Computed values

optPBE-vdW gives high-temperature hexagonal Al2BaO4 ((0001) in-plane biaxial strain of +2.4%) an average volume per atom of 15.9 Å3/atom. In experiments on unstrained Al2BaO4 (P6322), the volume is 14.88 Å³/atom (diffraction).